Mg₂AsI₅Br₂ (space group P1̄) by HSE06 hybrid DFT => volume 38.7 Å³/atom
BaPbNbVO₆ (space group F4̄3m) by r2SCAN meta-GGA => volume 13.0 Å³/atom
NbMnCo2 (space group Fm-3m) by r2SCAN meta-GGA => volume 13.2 Å³/atom
YBeAl (space group P6̄m2) by r2SCAN meta-GGA => volume 19.0 Å³/atom
LiNb₆Ir (space group Pm3̄) by r2SCAN meta-GGA => volume 17.0 Å³/atom
Ti₄MoAl (space group P3m1) by r2SCAN meta-GGA => volume 16.5 Å³/atom
PdAu (space group I41/amd) by r2SCAN meta-GGA => volume 16.2 Å³/atom
BeScAlTiO₆ (space group P2₁2₁2₁) by r2SCAN meta-GGA => volume 9.7 Å³/atom
Ba₂SiP₄ (space group I4̄2d) by r2SCAN+rVV10 => volume 25.8 Å³/atom
NaBiW2O8 (space group P-1) by r2SCAN+rVV10 => volume 13.1 Å³/atom
Rb2Sn2O3 (space group P42/nnm) by r2SCAN meta-GGA => volume 23.2 Å³/atom; vs measured: Rb2Sn2O3 (R-3m): volume 23.07 Å³/atom (diffraction)
LiCo₂Si (space group Fm3̄m) by r2SCAN meta-GGA => volume 9.9 Å³/atom